First-principles data

RuCo (R-3m) by DFT-LDA (remark: doubtful) -> average volume per atom 11.5 Å³/atom
NiCuAl (Imm2) by DFT (PBE) -> average volume per atom 12.2 Å³/atom
RuCoNiSi6 (P3m1), uniaxial [1-100] strain of +2% by SevenNet-l3i5 (machine-learned potential) -> average volume per atom 13.7 Å³/atom
ordered Cd0.25Zn0.75S (P-43m) by MACE-MPA-0 (machine-learned potential) -> average volume per atom 21.6 Å³/atom
Ca3BN2Br3 (R32), (0001) plane strained biaxially by +3% by PET-MAD-S 1.6 (machine-learned potential) -> average volume per atom 25.9 Å³/atom
ZrTi2FeNi2 (P21/m), (001) plane strained biaxially by +2% by DFT (PBEsol) -> average volume per atom 14.2 Å³/atom
ordered AlP0.5As0.5 (R3m), under an applied pressure of 4 GPa by PET-OMAD-S (machine-learned potential) -> average volume per atom 20.6 Å³/atom
TiSi4C5 (R3m), (11-20) plane strained biaxially by +1.2% by MACE-MPA-0 (machine-learned potential) -> average volume per atom 11.3 Å³/atom
Au3SbBi2 (P3m1) by DFT (PBEsol) -> average volume per atom 27.0 Å³/atom
Ga2Al2N3Sb (Pm) by DFT (PBEsol) -> average volume per atom 14.4 Å³/atom
AgInClBr (Amm2) by rev-vdW-DF2 -> average volume per atom 27.8 Å³/atom
Pt3S2Se4 (P3m1) by PBE+D3(BJ) -> average volume per atom 18.9 Å³/atom
WMoIrCoCu4 (Amm2), (001) plane strained biaxially by -1% by r2SCAN meta-GGA -> average volume per atom 12.8 Å³/atom
YGaO3 (P3m1) by DFT (PBE) -> average volume per atom 13.3 Å³/atom
LuS (P63/mmc) by PET-OMAD-S (machine-learned potential) -> average volume per atom 19.2 Å³/atom [lab value: LuS (Fm-3m): volume 19.21 Å³/atom (diffraction)]
ordered PtGe0.25Si0.75 (Pm) by PET-MAD-S 1.6 (machine-learned potential) -> average volume per atom 15.5 Å³/atom
ordered Sn0.3Ge0.4Si0.3 (R3m) by DFT (PBEsol) -> average volume per atom 25.3 Å³/atom
Sr2Zr2OSe5 (Amm2), under an applied pressure of 1.5 GPa by DFT (PBE) -> average volume per atom 26.0 Å³/atom
Cu2Mn2AsSb (P4mm), uniaxial [001] strain of +1.2% by DFT (PBEsol) (remark: not the ground state) -> average volume per atom 15.2 Å³/atom
CoPtNi (Imm2) by DFT (PBE) -> average volume per atom 12.6 Å³/atom
BaCaTi2O6 (Fm-3m), (111) plane strained biaxially by +0.75% by SevenNet-0 (machine-learned potential) -> average volume per atom 12.6 Å³/atom
AgSbF2Br2 (P4mm), (001) plane strained biaxially by -1% by PBE+D3(BJ) -> average volume per atom 21.2 Å³/atom
MnNi3 (Pmmm) by MACE-MPA-0 (machine-learned potential) -> average volume per atom 11.5 Å³/atom [lab value: MnNi3 (Pm-3m): volume 11.60 Å³/atom (diffraction)]
WRuIrPt (Pmm2) by r2SCAN meta-GGA -> average volume per atom 14.6 Å³/atom
zinc-blende ZnS, under an applied pressure of 4 GPa by DFT (PBEsol) -> average volume per atom 18.7 Å³/atom [lab value: ZnS (F-43m) at ambient pressure: volume 19.84 Å³/atom (diffraction)]
GeSi5C6 (P31m) by DFT (PBE) -> average volume per atom 10.8 Å³/atom
Ca2Cu2VO5 (Cmmm) by PBE+U -> average volume per atom 12.7 Å³/atom
NiZnSn2 (P-3m1), (0001) plane strained biaxially by -3% by DFT (PBE) -> average volume per atom 19.0 Å³/atom
Ga5PAs4 (I-4), +1.5% biaxial strain in the (001) plane by GFN1-xTB (tight binding) -> average volume per atom 24.0 Å³/atom
Cd6Se5Te (Cm) by DFT (PBEsol) -> average volume per atom 29.2 Å³/atom
TiO2(B) (C2/m), -0.8% biaxial strain in the (001) plane by DFT (PBE) -> average volume per atom 12.1 Å³/atom [lab value: unstrained TiO2 (P42/mnm): volume 10.40 Å³/atom (diffraction)]
NiAs-type NiSe, under an applied pressure of 7.5 GPa by r2SCAN meta-GGA -> average volume per atom 14.4 Å³/atom [lab value: NiSe (P63/mmc) at ambient pressure: volume 15.51 Å³/atom (diffraction)]